Computed values

When SmS (Fm-3m) is measured, a = 5.972 Å (NaCl type, 298 K).
Task: estimate the revPBE result for NaCl-type SmS (4f states included as valence states).
Answer: a 5.880 angstrom

Experiment gives GdB6 (Pm-3m) a = 4.114 Å (CaB6 type).
Task: estimate the r²SCAN+rVV10 result for GdB6 in Pm-3m.
Answer: a 4.094 angstrom

In experiments on BaZrO3 (Pm-3m), a = 4.193 Å (cubic perovskite).
Task: estimate the r2SCAN meta-GGA result for cubic BaZrO3 in Pm-3m.
Answer: a 4.205 angstrom

In the lab, RhY (Pm-3m) shows a = 3.41 Å (CsCl type, 298 K).
Task: estimate the HSE06 hybrid DFT result for B2 RhY.
Answer: a 3.410 angstrom

In experiments on NdB6 (Pm-3m), a = 4.126 Å (CaB6 type, single crystal, X-ray diffraction).
Q: What does HSEsol give for cubic NdB6 in Pm-3m?
A: The a is 4.102 angstrom.

In the lab, ScNdO3 (Pnma) shows a = 5.776, b = 8.003, c = 5.576 Å (orthorhombic perovskite, Pnma setting, powder X-ray diffraction, on the paper's own axes).
Task: estimate the B3LYP result for perovskite ScNdO3.
Answer: a 5.841 angstrom, lattice constant b 8.090 angstrom and unit cell dimension c 5.614 angstrom

Measurements on Pd3Sn (Pm-3m) find a = 3.975 Å.
Q: What does rVV10 give for L12 Pd3Sn in Pm-3m?
A: The a is 4.075 angstrom.

Measurements on OsSi (P213) find a = 4.729 Å.
Q: What does HSE06 hybrid DFT give for B20 OsSi?
A: The a is 4.735 angstrom.